crystal, space group, case, expt., method, remark, mean atomic volume [Å3/atom]
rock-salt LaSe, Fm-3m, at 1.5 GPa, LaSe (Fm-3m) at ambient pressure: volume = 27.82 Å³/atom (diffraction), PET-OMat-S (machine-learned potential), -, 28
AlB7N8, Cmm2, -, -, MACE-MPA-0+D3(BJ) (machine-learned potential), doubtful: it relaxed to a cell whose proportions differ from the given one's by over 8%, 10
InB3N4, Imm2, -, -, PBE+D3(BJ), -, 11
Pd2Co3, R-3m, -, -, MEAM (force field), -, 13
double perovskite Ba2ZnWO6, -, -, volume = 13.37 Å³/atom (diffraction), revPBE, -, 14
YSc3AlN5, Imm2, -1.2% biaxial strain in the (010) plane, -, MACE-MPA-0 (machine-learned potential), -, 11
Na2LiS3, Amm2, -1% biaxial strain in the (001) plane, -, GGA-PBEsol, -, 20
TaCrC2, R-3m, -, -, DFT-LDA, -, 9
TiCrC2, R-3m, -0.8% biaxial strain in the (11-20) plane, -, GGA-PBEsol, -, 9
Cu4In3Sn, Pmm2, -, -, MACE-MPA-0 (machine-learned potential), -, 18
Zn2SnSiO6, R3, +2% biaxial strain in the (0001) plane, -, MACE-MPA-0+D3(BJ) (machine-learned potential), -, 11
Tm2MnC2, P4/mbm, -, -, GGA-PBE, -, 14
ordered Ga0.5Al1.5O3, Cm, +2% uniaxial strain along [100], -, PET-MAD-S 1.6+D3(BJ) (machine-learned potential), -, 10
ordered InAs0.5Sb0.5, P-4m2, at 3 GPa, -, r2SCAN meta-GGA, -, 30
Y3Pd4, R-3, +3% uniaxial strain along [0001], -, r2SCAN meta-GGA, -, 21
AuGa3, I4/mmm, -, -, GGA-PBEsol, -, 17
cubic SrTiO3, -, -0.8% uniaxial strain along [110], unstrained SrTiO3 (Pm-3m): volume = 11.91 Å³/atom (diffraction), rigid-ion Morse (force field), -, 12
PbSc2ZrO6, P21/c, -, -, GGA-PBEsol, -, 15
SiMoN2, P4/mmm, -, -, r2SCAN meta-GGA, -, 10
GeBi4Te7, P-3m1, +1% biaxial strain in the (0001) plane, -, rev-vdW-DF2, -, 34
bulk Janus 3R-MoSSe, -, -, -, vdW-DF-C09, -, 19
PbZn2PBi, P4mm, -, -, PET-OMAD-S (machine-learned potential), -, 25
In4TeSe2S, P3m1, -, -, PBE+D3, -, 31
NbWCN, P3m1, -, -, MACE-MPA-0 (machine-learned potential), -, 11
rock-salt CaS, Fm-3m, at 2 GPa, CaS (Fm-3m) at ambient pressure: volume = 23.03 Å³/atom (diffraction), PET-MAD-S 1.6 (machine-learned potential), -, 23
PdNi3Ge2Si2, Pm, -, -, GGA-PBEsol, -, 13
Ba2TiSnO6, Pmm2, +1% uniaxial strain along [001], -, rigid-ion Morse (force field), doubtful, 13
TlGaPAs, Pmm2, -, -, r2SCAN meta-GGA, -, 25
ordered ZnS0.5Se0.5, R3m, -, -, PBE+D3, doubtful, 21
AgGaSeTe, P4mm, -, -, MACE-MPA-0 (machine-learned potential), -, 23
TiO, Pm-3m, -, TiO (Fm-3m): volume = 9.89 Å³/atom (diffraction), AM05, -, 11
Pd2NiPtGe4, Pm, -1.6% biaxial strain in the (001) plane, -, GGA-PBEsol, -, 15